With HSE06, we obtain for NdCrBeB3 (Cmmm) (remark: 4f levels left out) a calculated electronic band gap of 0.0 eV.
With r2SCAN, we obtain for Ir4Pd4Ge (I4/mmm, no. 139) a net spin moment of 0.0 μB per atom.
When As2S3 (P21/c) is measured, the band gap is 2.6 eV (orpiment, approximate). With HSE06+D3, we obtain for As2S3 (P21/c, no. 14) a calculated electronic band gap of 2.5 eV.
With r2SCAN+rVV10 with the gap of HSE06, with independent particles, we obtain for CsRbMgCd2Te4 (Pbam, no. 55) an imaginary part of the film's refractive index at 248 nm of 1.67 and an index of refraction of the film at 248 nm of 2.82.
With r2SCAN, we obtain for Nb3TeBr4Cl3 (P3m1, no. 156) an ε_∞ (r2SCAN) of 5.93.
With r2SCAN, we obtain for CoPN2 (Fdd2, no. 43) a largest atomic magnetic moment of 1.82 μB, a saturation magnetic polarisation J_s of 0.62 T and a min(E_non-FM) − E_FM of 55 meV per magnetic atom.
Calculations on Ca6Mg2O (Fm-3m, no. 225) with r2SCAN yield a net spin moment of 0.0 μB per atom.
With r2SCAN+rVV10, we obtain for Ge2SbTe2 (R3m) a bulk modulus B_0 of 35 GPa.
Calculations on the (110) pyrochlore Bi2Sn2O7 surface with r2SCAN (remark: may be polar) yield a surface energy per unit area of 1.2 J m-2.
With r2SCAN, we obtain for the (010) TiSnF6 surface (Cc, no. 9) a surface energy per unit area of 0.2 J m-2.
Experiment gives CdSiAs2 (I-42d) a band gap of 1.6 eV (chalcopyrite, 298 K). With G0W0 with spin-orbit coupling, we obtain for chalcopyrite CdSiAs2 (I-42d) a calculated electronic band gap of 1.5 eV.
Calculations on MgCo2O4 (Fd-3m, no. 227) with r2SCAN, quasi-harmonic to first order yield a direction-averaged linear expansion coefficient α_L(300 K) computed with the r2SCAN functional of 4.5 ×10⁻⁶ K⁻¹, a linear thermal expansivity α averaged from 300 K to 1000 K using the r2SCAN meta-GGA of 6.4 ×10⁻⁶ K⁻¹, an average Grüneisen parameter at 300 K (r2SCAN) of 0.95 and an isochoric temperature derivative of pressure at 300 K from r2SCAN of 2.83 MPa/K.
Calculations on Y3ScO6 (R-3, no. 148) with r2SCAN0 yield an average volume per atom of 14 Å3/atom.
With r2SCAN+U, we obtain for Hg2Ni3TeO8 (P2/c, no. 13) an average volume per atom of 14 Å3/atom.
In experiments on TiO2 (phase not stated), the Young's modulus is 276 GPa. In experiments on TiO2 (rutile, P42/mnm), the shear modulus is 112.4 GPa (298 K, isotropic average). Calculations on TiO2 (C2/m) with r2SCAN yield a shear modulus μ of 41 GPa and a Young's modulus of 109 GPa.
With rev-vdW-DF2, we obtain for Cs4Ba3Bi(CO3)4SeF3 (Pmm2, no. 25) an energy above the lowest-energy combination of other phases of 30 meV per atom.
With r2SCAN+rVV10, we obtain for Pt3Ge2Te (Pnma, no. 62) a net spin moment of 0.0 μB per atom.
With r2SCAN, we obtain for Ru5Os4Ga3Al3Si9 (P-1) a net spin moment of 0.0 μB per atom.
Calculations on the (001) PbAs2Te4 surface (C2/m, no. 12) with r2SCAN+rVV10 yield a surface energy per unit area of 0.2 J m-2.
Experimentally, HfO2 (monoclinic, P21/c) has a thermal conductivity of 1.14 W/(m K). Calculations on HfO2 (I41/amd, no. 141) (temperature: 300, grain: 20) with Boltzmann equation in PET-MAD, on a structure that the potential relaxed and DFT didn't yield a proportion of lattice thermal conductivity due to interband phonon tunnelling at 300 K (Boltzmann transport, machine-learned interatomic potential) of 2.41 %, a τ_4ph⁻¹/τ_tot⁻¹ for heat-carrying phonons at T = 300 K (machine-learned potential, Boltzmann equation) of 10.7 %, a Λ at κ_cum/κ_L = 0.5 (MLP-based phonon BTE, 300 K) of 27.6 nm, a κ_lat (a axis, 300 K, MLIP-BTE) of 15.83 W/(m K), a b-axis lattice thermal conductivity at 300 K (machine-learned interatomic potential, phonon BTE) of 15.83 W/(m K) and a phonon thermal conductivity along the c axis at 300 K from the BTE with an ML potential of 7.62 W/(m K).
Calculations on Si3As4 (C2/m, no. 12) (temperature: 300) with Boltzmann equation in the hybrid HSE06 yield an average lattice thermal conductivity at 300 K from the Boltzmann transport equation (HSE06) of 19.47 W/(m K), a κ_L along the lowest-κ_L direction (HSE06, 300 K) of 4.43 W/(m K), a κ_L,max/κ_L,min (HSE06, 300 K) of 9.5, a mean fractional phonon linewidth ⟨Γ/ω⟩ at T = 300 K from HSE06 of 0.5 % and a coherence fraction κ_C/κ_L at 300 K (HSE06, BTE) of 0.27 %.
With HSE06, we obtain for MgAl2SiN4 (I-42m) a net spin moment of 0.0 μB per atom.
With r2SCAN with the gap of HSE06, with independent particles, we obtain for Ga13O6Se9 (C2) (gap: HSE06, wavelength: 248, period: 100, width: 30, height: 150) an index of refraction of the film at 248 nm of 3.36 and an imaginary part of the film's refractive index at 248 nm of 1.49.
With r2SCAN+rVV10, we obtain for Ga2GeTe (Pmn21, no. 31) a calculated electronic band gap of 0.0 eV.
Calculations on Rb2SnTe4 (P21/m, no. 11) with r2SCAN+rVV10 yield a density of 4.59 g cm⁻³, an energy above the lowest-energy combination of other phases of 69 meV per atom and a cohesive energy E_c of 2.84 eV per atom.
Calculations on the (001) MgHf3S6 surface (I41/amd, no. 141) with r2SCAN+rVV10 yield a work function Φ of 4.1 eV.
In the lab, Ga3AlN4 (alloy, P63mc) shows a band gap of 3.95 eV (film, 106 nm, 300 K, spectroscopic ellipsometry). Calculations on Ga3AlN4 (Cm, no. 8) with r2SCAN yield a calculated minimum direct energy gap of 2.90 eV.
With OFR2, we obtain for antiperovskite Co3CuN an average volume per atom of 10 Å3/atom.
With r2SCAN+rVV10, we obtain for Rb2NiAs2 (Cmcm, no. 63) an average volume per atom of 28 Å3/atom.
Calculations on Zn3Ga9O16 (P-4m2) with r2SCAN yield an optical transmission window width above the lowest-energy plasmon of 4.15 eV, a width of the hyperbolic energy window of 0.00 eV, a C* value in CIELAB colour space of 13, a CIE L* of 22, an a* of -3 and a CIELAB yellow-blue coordinate b* of -13.
With r2SCAN, we obtain for HfRh3B (Pm-3m) a density of 12.03 g cm⁻³, an energy above the lowest-energy combination of other phases of 43 meV per atom, a cohesive energy E_c of 6.59 eV per atom and a density of states at the Fermi level of 0.02 per eV per atom.
Calculations on YRu2Si2 (I4/mmm, no. 139) with r2SCAN+rVV10 yield an average volume per atom of 16 Å3/atom.